- Cd₄HgTe₅ in R3m, +0.8% biaxial strain in the (0001) plane: PET-OMat-S (machine-learned potential) volume 36.9 A^3/atom
- Mn₂SeTe in Cm, -1% biaxial strain in the (010) plane: DFT (PBEsol) volume 25.2 A^3/atom
- strontium metavanadate in Fm3̄m: r2SCAN meta-GGA volume 11.6 A^3/atom [lab value: SrV2O6 (Pnma): volume = 12.49 Å³/atom (diffraction)]
- AgSbCl₄ in P1̄: PBE+D3(BJ) volume 24.7 A^3/atom